DFT results

We ran MACE-MPA-0+D3(BJ) (machine-learned potential) on monoclinic AuCl3 (#14) ((001)-plane biaxial strain: +2%) and found that its volume is 27.3 Å³ per atom. In experiments on unstrained AuCl3 (P21/c), the volume is 26.81 Å³/atom (diffraction).
When tetragonal LiHg2InSe2S2 (#81) is calculated with DFT-PBEsol, the volume is 25.5 Å³ per atom.